Computed values

PBEsol predicts that Pt4TiSi3 in Pm, #6 has a formation energy of -0.72 eV per atom.
HSE06@PBE predicts that CaPbSn2O6 in P4/mmm, #123 has a calculated minimum direct energy gap of 4.402 eV.
PBE predicts that Sr2MgReS6 in I4/m, #87 has an atomic volume of 21.9 A^3/atom.
PBE gives SnWS4 in Imma (+1.5% biaxial strain in the (001) plane) a DOS within ~0.4 eV of E_F of 0.365 states/eV per atom, an E_strained − E_unstrained of 2.290 meV per atom and a direction-averaged in-plane stress σ_ip (positive for tension) of 0.991 GPa.
RPBE predicts that SiGe3O8 in Pmm2, #25 has a formation energy of -1.60 eV per atom.
PBEsol gives InGa3Al2N6 in Cm, #8 (-1.5% biaxial strain in the (010) plane) an atomic volume of 11.4 A^3/atom.
PET-OMat-S (machine-learned potential) gives Mn5FeSn2 in Amm2, #38 a formation energy of 0.08 eV per atom.
LDA gives Co2PtPd in Pmmm, #47 (+1.5% biaxial strain in the (001) plane, other dimensions held) a net spin moment of 1.08 μ_B/atom.
PBE+rVV10L gives Mn3Ge in Pm-3m, #221 (remark: doubtful) a net spin moment of 1.27 μ_B/atom. Measurements on Mn3Ge (D0_22, I4/mmm) find a saturation moment per atom of 0.23 μB (298 K, composition Mn3.4Ge).
PBE gives Cu2InAlO4 in Imm2, #44 (remark: doubtful) a directionally averaged hole effective mass (harmonic mean) of 3.250 mₑ.
SevenNet-l3i5 (machine-learned potential) gives GaAl2N3 in P63mc, #186 an atomic volume of 11.0 A^3/atom.
EAM (force field) gives Fe5Ni in Cmmm, #65 a frequency of the lowest Γ-point optical mode (negative values denote imaginary frequencies) of 74.87 cm-1.
LAK predicts that Ni4AgPdSn2 in R3m, #160 has a DOS within ~0.2 eV of E_F of 0.597 states/eV per atom.
PBEsol gives CdZnGa4O8 in F-43m, #216 a formation energy of -1.80 eV per atom.
r²SCAN gives GeCo in Pm-3m, #221 (spins ferromagnetic) a maximum atom-resolved spin moment of 1.001 μB.
PET-OMAD-S (machine-learned potential) predicts that TlIn in R-3m, #166 has a formation energy of 0.02 eV per atom.
SevenNet-l3i5+D3(BJ) (machine-learned potential) gives trigonal tellurium in P3121, #152 (-0.75% biaxial strain in the (0001) plane) a frequency of the lowest Γ-point optical mode (negative values denote imaginary frequencies) of 57.48 cm-1.
r²SCAN gives a 2D sheet of TiSTe (+3% uniaxial strain along a shortest lattice vector) a ⟨d_NN⟩ of 2.528 angstrom, a thickness d from the bottommost to the topmost atom of 3.028 angstrom, a minimum first-shell coordination distance d_min of S of 2.398 angstrom, a d_max from S to its first coordination shell of 2.421 angstrom and a resulting in-plane strain in the transverse direction of -0.728 %.
PBEsol predicts that strontium copper tellurate in Fm-3m, #225 has an atomic volume of 12.3 A^3/atom. Experiment gives Sr2CuTeO6 (I4/m) a volume of 12.49 Å³/atom (diffraction).
PBEsol gives a 2D sheet of MoVS4 (+2% uniaxial strain in its plane, at right angles to a shortest lattice vector) a DOS within ~0.2 eV of E_F of 0.520 states/eV per atom, an E_strained − E_unstrained of 3.727 meV per atom and a σ_2D (uniaxial, tensile positive) of 2.167 N/m.
GFN1-xTB (tight binding) predicts that ZrMoS4 in P-6m2 (remark: doubtful: it relaxed to a cell whose proportions differ from the given one's by over 8%) has a Hill-averaged shear modulus G_H of 20.27 GPa, a Young's modulus (Voigt–Reuss–Hill average) of 53.96 GPa, a c11 of 128.2 GPa, a c12 of 54.94 GPa and a c13 of 16.97 GPa.
PBE0@PBE predicts that MgCd2ZnTe4 in Pm, #6 (at 1.5 GPa) has a calculated minimum direct energy gap of 2.576 eV.
GW (G0W0@PBE) predicts that scandium tantalate in P-4m2, #115 has a calculated electronic band gap of 3.98 eV.
SevenNet-l3i5 (machine-learned potential) predicts that WO3 in Pm-3m (-4.5% uniaxial strain along [001]) (remark: without LO-TO splitting) has a highest optical phonon frequency at Γ of 816 cm-1.
PBE predicts that beta′-AuZn (+1.5% shear strain between [001] and [110]) has a calculated electronic band gap of 0.00 eV. As measured, unstrained AuZn (CsCl type, Pm-3m) has a band gap of 0 eV (a metal, no gap).
PBE predicts that La3Ni3Bi4 in I-43d, #220 has a net spin moment of 0.00 μ_B/atom.
optB86b-vdW predicts that ZrTiNb2N4 in R3m, #160 (-2% biaxial strain in the (0001) plane) has a DOS within ~0.2 eV of E_F of 0.438 states/eV per atom.
PBEsol gives Al4HfZrC5 in R3m (-3% biaxial strain in the (0001) plane) a DOS within ~0.4 eV of E_F of 0.154 states/eV per atom, an E_strained − E_unstrained of 33.92 meV per atom and a direction-averaged in-plane stress σ_ip (positive for tension) of -16.14 GPa.
PBE gives Hf2Ti3N5 in R-3m, #166 (-1% biaxial strain in the (0001) plane) an atomic volume of 10.4 A^3/atom.
PBE predicts that TaMo in Cmmm, #65 has an atomic volume of 16.9 A^3/atom.
PBEsol predicts that NiHgO2 in P21/c, #14 has an atomic volume of 12.7 A^3/atom.
PBEsol gives SnGe2Te2Se in P1, #1 a unit cell dimension a of 7.223 angstrom, a length of lattice vector b of 7.237 angstrom, a c-axis lattice parameter of 7.433 angstrom, a density of 6.220 g/cm3 and a ⟨d_NN⟩ of 2.743 angstrom.